Formula	Space group	Method	Result	measured
MnLi2Br4	Cmmm	r2SCAN+U+rVV10	mh* along the lightest direction 0.71 mₑ; splitting between the top two valence bands at the VBM 0.28 eV	-
strontium peroxide	I4/mmm	HSE	calculated band gap 4.67 eV	-
CaMoO3	Pnma	r²SCAN	atomic volume 11.8 Å3/atom	volume 11.84 Å³/atom (diffraction)
SnAu2Li	Pmmn	r²SCAN	magnetic moment per atom 0.00 Bohr magnetons per atom	-